First-principles data

According to PBEsol, ordered Hf₀.₅Ti₀.₅O₂ (Pmmn) has a volume of 10.2 A^3/atom.
According to PBEsol, Rb₂SnAs₂ (Ibam) has a directionally averaged hole effective mass (harmonic mean) of 1.020 m0.
According to PBE, PtGe₂ (Pnnm) has a volume of 18.2 A^3/atom. Experimentally, it has a volume of 17.39 Å³/atom (diffraction).
According to AM05, ordered NiSe₀.₂₅Te₀.₇₅ (P3̄m1) (P3̄m1 ordering, 25% unlike pairs) has an energy per atom referenced to the P6̄m2 atomic arrangement of 3.691 meV per atom.
According to LDA, WMoO4 (P-6m2) has an effective mass of electrons of 0.65 m0.
At the r2SCAN level, zinc-blende AlAs ((001) biaxial strain, ε = +0.75%) shows a calculated direct band gap of 2.499 eV. Measurements on unstrained AlAs (F-43m) find a smallest direct gap of 3.0 eV (300 K).
At the PBEsol level, Li3Co2VO6 (C2/m) (-3% uniaxial strain along [010]) shows a maximum distance from V to its first-shell neighbors of 1.982 angstrom and a ⟨ε_⊥⟩ of 0.769 %.
According to PBE+D3(BJ), TiSnSe₄ (P2/m) ((100) biaxial strain, ε = -1%) has a DOS within ~0.2 eV of E_F of 0.284 states/eV per atom, an elastic strain energy of 1.354 meV per atom and an avg. in-plane stress (+ = tension) of -0.946 GPa.
At the PBE level, NaLi2CuTiSe4 (P-42m) (-1% biaxial strain in the (001) plane) (remark: doubtful) shows a directionally averaged hole effective mass (harmonic mean) of 1.532 m0.
According to HSE06@PBE, CsAuSe (Cmcm) (uniaxial strain ε = +1.2% along [100]) has a calculated band gap of 2.57 eV.
At the PBEsol level, a two-dimensional crystal of ordered GaSe₀.₅S₀.₅ (ε_biax = +1% in plane) (remark: doubtful) shows an electron affinity of 4.11 eV.
At the PBEsol level, TiNbO4 (Cmmm) (-2% biaxial strain in the (100) plane) shows a DOS within ~0.2 eV of E_F of 0.514 states/eV per atom, an elastic strain energy of 17.17 meV per atom and an avg. in-plane stress (+ = tension) of -13.02 GPa.
According to MACE-MPA-0 (machine-learned potential), Ba₂ZrSnO₆ (P4/mmm) (remark: without LO-TO splitting) has an ω_max(Γ) of 687 cm^-1.
According to PBE, ZrWAg2S4 (P3m1) (at 1 GPa) has a volume of 19.0 A^3/atom.
According to HSE06, a two-dimensional crystal of CdCl₂ has an electron affinity of 3.54 eV.
According to PBEsol, CoPtGe₂Si₂ (R3̄m) (lattice fixed to that of CoNiGe₂Si₂) has an average nearest-neighbour interatomic distance of 2.286 angstrom and an average nearest-neighbor distance at the 8-coordinate Pt site of 2.460 angstrom.
According to WC, In (I4/mmm) (remark: doubtful) has a DOS within ~0.4 eV of E_F of 0.488 states/eV per atom.
At the PBEsol level, PtNiAl₂ (Pmn2₁) ((100) biaxial strain, ε = -3%) shows an a-axis lattice constant of 4.228 angstrom, a b-axis lattice constant of 4.978 angstrom, a lattice parameter c of 4.991 angstrom, a density of 9.728 g/cm^3, an average nearest-neighbour interatomic distance of 2.444 angstrom and a minimum distance from Pt to its nearest neighbors of 2.469 angstrom.
At the PBE level, Sb₂Se₈I (I422) shows a DOS within ~0.4 eV of E_F of 0.420 states/eV per atom.
At the optB88-vdW level, alpha-PbO shows a directionally averaged hole effective mass (harmonic mean) of 2.856 m0.
At the PBE+D3(BJ) level, CdPTe3 (C2/m) (-1.5% biaxial strain in the (001) plane) (remark: doubtful: the gap is so narrow that the bands may be inverted) shows an effective mass of electrons of 0.32 m0.
According to LDA, ordered CdS₀.₅Se₀.₂₅Te₀.₂₅ (Cm) ((001) biaxial strain, ε = -1%) has a calculated band gap of 0.19 eV.
According to PBEsol, TiV₃O₈ (P2/m) (at a pressure of 10 GPa) has a calculated band gap of 0.00 eV.
At the PBE level, ordered KTa₀.₅Nb₀.₅O₃ (P4/mmm) (uniaxial strain ε = +1.2% along [001]) shows a volume of 13.2 A^3/atom.